[r²SCAN+rVV10] Ag3ScF12 in R-3: total magnetic moment per atom = 0.00 μB/atom
[optB86b-vdW] K2MgCl4 in No. 139: cell volume per atom = 26.8 Å3/atom
[r²SCAN+rVV10] BaIr2As2 in No. 139: plasma frequency maximized over polarization directions = 4.34 eV, plasma frequency anisotropy (ωp,max − ωp,min) = 0.21 eV
[HSE06] NaAlO2 in I-42d: calculated minimum direct energy gap = 6.07 eV
[PBE] CoNbTe2 in No. 64: crystal density = 7.03 g/cm3, decomposition energy ΔEd (compound minus competing phases) = -30 meV/atom, E_coh = 4.59 eV atom⁻¹, N(EF) = 0.75 per eV per atom
[r2SCAN] Rb4HgAs2 in R-3m: formation energy per atom = -0.55 eV atom⁻¹
[r2SCAN] RaTa2N4 in No. 139: cell volume per atom = 17.6 Å3/atom
[r²SCAN+rVV10] PrPd2Hg4Tl3 in I-4m2 (remark: 4f moments left out): total magnetic moment per atom = 0.00 μB/atom
[r²SCAN+rVV10] Cs2PtF4 in No. 123: calculated minimum direct energy gap = 3.03 eV
[r²SCAN+rVV10] Li3Al2 in No. 166: spin polarization of the current (negative for minority spin) = 0.0 %, Fermi velocity (RMS average) = 9.78 10⁵ m/s, lowest Drude plasma frequency in any crystal direction = 5.14 eV, electron mean free path–resistivity product λρ_0 = 16.9 10⁻¹⁶ Ω m², ρ0λ along the optimal transport axis = 16.1 10⁻¹⁶ Ω m², resistivity scaling figure of merit ρ0 × λ (worst axis) = 18.9 10⁻¹⁶ Ω m²
[r2SCAN] TiTaCu3As4 in No. 215: crystal density = 6.59 g/cm3, decomposition energy ΔEd (compound minus competing phases) = 249 meV/atom, E_coh = 4.15 eV atom⁻¹, N(EF) = 0.12 per eV per atom
[HSE06] rhombohedral germanium selenide in No. 160: calculated minimum direct energy gap = 0.64 eV; vs experiment: GeSe (Pnma): smallest direct gap 1.15 eV (single crystal, room-temperature absorption)
[r²SCAN+rVV10] Cs3BeI5 in No. 140: cell volume per atom = 44.2 Å3/atom
[PBEsol] Ca2Mg14Ag3 in No. 166: total magnetic moment per atom = 0.00 μB/atom
[r2SCAN] hydrogen bromide phase III: cell volume per atom = 23.8 Å3/atom; vs experiment: volume 23.36 Å³/atom (diffraction)
[r2SCAN] BaZn2Ge2 in No. 139: maximum zone-center phonon frequency without the nonanalytic correction = 209 cm⁻¹, wavenumber of the softest optical phonon = 38 cm⁻¹, frequency ω for in-phase motion of barium and its periodic copies = 88 cm⁻¹
[perturbation theory (r²SCAN)] NaScTe2 in No. 166, temperature: 600, bands: hse06, carriers: electrons, doping: 19: high-frequency dielectric constant ε∞ used in the AMSET calculation = 8.0
[HSE06] hexagonal yttrium fluorosulfide: calculated E_gap = 3.58 eV
[HSE06] AgAu3O6 in P1: calculated E_gap = 1.87 eV
[r²SCAN+rVV10] calcium thioaluminate (CaAl2S4) in No. 82: crystal density = 2.35 g/cm3, decomposition energy ΔEd (compound minus competing phases) = 54 meV/atom, E_coh = 4.73 eV atom⁻¹
[r2SCAN] Ra2Pt in No. 164: total magnetic moment per atom = 0.00 μB/atom
[r2SCAN] K2BaCdAs2 in No. 26: calculated minimum direct energy gap = 0.51 eV
[r²SCAN+D4] thorium nitride fluoride (ThNF) in No. 166 (remark: without LO-TO splitting): highest phonon wavenumber at q = 0 (without LO–TO splitting) = 562 cm⁻¹
[PBEsol] RaAuH2 in No. 127: Allen–Dynes logarithmic average frequency = 11.3 meV, defect-free London length λL = 58 nm, superconducting coherence length in the clean limit = 182 nm, Fermi-surface variation of the superconducting energy gap Δ = 54 %, λep⟨(ħω)²⟩ = 2574 meV²